Calculated properties

Calculations on Ga4AlBSb6 (P3m1) with r²SCAN0 (remark: doubtful) yield a calculated direct gap E_g,dir of 0.415 eV. With DFT (PBEsol), we obtain for Mo2Ni4Al3Ga3 (I4/mmm) a c33 of 214.8 GPa, a c44 of 111.7 GPa, a Poisson's ratio (Voigt–Reuss–Hill average) of 0.349, a longitudinal sound velocity v_l (polycrystalline) of 5.837 km s⁻¹, an aggregate shear-wave velocity V_S of 2.814 km s⁻¹ and a θ_D from the mean sound velocity of 402.8 K. With HISS, we obtain for Zn2OS (Pmmn) a V/N of 13.4 Å^3/atom. With DFT (r2SCAN), we obtain for Cd2SnSiAs4 (I-42m) (ε_[100] = +1.2%, uniaxial) a V/N of 26.2 Å^3/atom. With rVV10, we obtain for Ta4Si3GeS4 (I-42m) a c33 of 112.8 GPa, a c44 of 80.60 GPa, a Poisson's ratio (Voigt–Reuss–Hill average) of 0.281, a longitudinal sound velocity v_l (polycrystalline) of 4.878 km s⁻¹, an aggregate shear-wave velocity V_S of 2.694 km s⁻¹ and a θ_D from the mean sound velocity of 352.8 K. Calculations on Ga2AlN3 (I-4m2) (-1.5% (110) biaxial strain) with hybrid DFT (HSE06) yield a calculated direct gap E_g,dir of 3.820 eV. Measurements on Ga2AlN3 (alloy, P63mc) find a band gap of 4.09 eV (film, photoluminescence peak). Calculations on LaScCu2O2Te2 (P4mm) (same cell size and shape as LaYCu2O2Te2) with hybrid DFT (HSE06) yield an average nearest-neighbor distance ⟨d_NN⟩ of 2.449 Å and an average nearest-neighbor distance at the 4-coordinate Sc site of 2.176 Å. With MACE-MPA-0 (machine-learned potential), we obtain for ZrCu2Ge (P63/mmc) (remark: without LO-TO splitting) a highest Γ-point phonon frequency of 213 cm-1. Calculations on LaPdGaN (P4/nmm) with DFT (PBEsol) (remark: without LO-TO splitting) yield a highest Γ-point phonon frequency of 576 cm-1. With MACE-MPA-0 (machine-learned potential), we obtain for CdAl3N (Pm-3m) (remark: doubtful: the cell is unstable against strain in DFT) a shear modulus (VRH average) of 62.32 GPa, a Hill Young's modulus E_H of 167.0 GPa, a c11 of 267.6 GPa, a c12 of 126.4 GPa, a c44 of 57.33 GPa and a Poisson's ratio (Voigt–Reuss–Hill average) of 0.340. With HSE06+D3(BJ), we obtain for NOF (P212121) (remark: doubtful: it relaxed to a cell whose proportions differ from the given one's by over 8%) a calculated band-gap energy of 5.31 eV. With DD-RSH-CAM, we obtain for InAl3SbAs3 (P3m1) (+3% biaxial strain in the (10-10) plane) a calculated band-gap energy of 0.78 eV. With DFT-LDA, we obtain for Nb3Ru (Pm-3n) (remark: doubtful) a DOS within ~0.4 eV of E_F of 0.737 states/eV per atom. With AM05, we obtain for ilmenite-type MgGeO3 a V/N of 10.1 Å^3/atom. Measurements on it find a volume of 9.67 Å³/atom (diffraction). Calculations on scheelite ZrGeO4 (+1.6% equibiaxial strain in (100), other strain components zero) with DFT-LDA yield a calculated direct gap E_g,dir of 3.815 eV. With optB88-vdW, we obtain for Cu2NiAl3 (P4/mmm) a DOS within ~0.2 eV of E_F of 0.237 states/eV per atom.